Simulation summary

## RbTlAg<sub>2</sub>Te<sub>2</sub> (P-3m1), ordered, space group P-3m1, 62% unlike pairs
GGA-PBEsol results
E<sub>form</sub>: -0.37 eV per atom

## ZrPt<sub>4</sub>Se<sub>8</sub>Te<sub>2</sub> (P3m1)
r2SCAN+D3(BJ) results
E<sub>form</sub>: -0.60 eV per atom

## Mg<sub>2</sub>AgAl (P6<sub>3</sub>/mmc)
GGA-PBEsol results
E<sub>form</sub>: -0.11 eV per atom

## Pb<sub>5</sub>Ge<sub>3</sub>O<sub>8</sub> (I4mm)
r²SCAN results
E<sub>form</sub>: -1.22 eV per atom

## LaInSe<sub>2</sub> (R3m)
vdW-DF results
remark: doubtful: it includes the strain energy of another functional's geometry
E<sub>form</sub>: -1.48 eV per atom

## IrZrTe<sub>4</sub> (P2/m)
r²SCAN results
remark: doubtful: it includes the strain energy of another functional's geometry
E<sub>form</sub>: -0.59 eV per atom

## NiPbBr<sub>6</sub> (R-3)
r²SCAN results
E<sub>form</sub>: -0.64 eV per atom

## Pd<sub>7</sub>Sn<sub>3</sub> (C2/m)
r²SCAN results
E<sub>form</sub>: -0.49 eV per atom

## Fe<sub>7</sub>Ni (Fm-3m)
SevenNet-l3i5 (machine-learned potential) results
remark: not the ground state
E<sub>form</sub>: 0.01 eV per atom

## MoCo3 (I4/mmm)
SevenNet-0 (machine-learned potential) results
E<sub>form</sub>: -0.12 eV per atom
experiment: MoCo3 (P63/mmc): formation enthalpy -21.2 kJ/mol, or -0.05493 eV/atom (298 K, solid-electrolyte emf data)

## PbGe<sub>2</sub>Te<sub>3</sub> (P2<sub>1</sub>/m)
PET-OMat-S (machine-learned potential) results
E<sub>form</sub>: -0.12 eV per atom

## Sc5Co4Sb (P4/mmm)
SevenNet-l3i5 (machine-learned potential) results
E<sub>form</sub>: -0.44 eV per atom